compound  space group  system  theory  remark  volume [Å³ per atom]  experiment
AuBiCs<sub>2</sub>  Cmcm, No. 63  biaxially strained by +1.5% in the (001) plane  HSE06  -  46.0  -
Cu2HgSnS4  I-42m  at 4 GPa  r2SCAN  -  20.3  -
PbTa<sub>8</sub>  I4/mmm, No. 139  -  r2SCAN  -  18.7  -
Al<sub>5</sub>Co<sub>2</sub>CuNi<sub>2</sub>  P2/m, No. 10  -  SevenNet-l3i5 (machine-learned potential)  -  12.1  -
SSb  P-3m1, No. 164  -  rVV10  -  26.5  -
Li<sub>3</sub>Pd<sub>2</sub>PtSi<sub>3</sub>Y<sub>3</sub>  Cm, No. 8  Cm ordering  PBEsol  -  16.2  -
AuCoRh  P4/nmm, No. 129  -  r2SCAN  doubtful  14.4  -
C<sub>4</sub>H<sub>6</sub>N<sub>2</sub>O<sub>4</sub>  P-1, No. 2  at a pressure of 3 GPa  PET-MAD-S 1.6+D3(BJ) (machine-learned potential)  -  7.7  C4H6N2O4 (P-1) at ambient pressure: volume 9.08 Å³/atom (150 K, diffraction)
B2 CoGa  -  ε_[001] = +1.2%, uniaxial  PBEsol  -  11.5  unstrained CoGa (Pm-3m): volume 11.92 Å³/atom (diffraction)
AgMnS<sub>2</sub>  R3m, No. 160  -  PBEsol  -  16.1  -
Au<sub>2</sub>Pb  Fm-3m, No. 225  -  AM05  -  23.9  Au2Pb (Fd-3m): volume 20.75 Å³/atom (diffraction)
Cs<sub>3</sub>FPo  Pm-3m, No. 221  -  PBEsol  -  39.3  -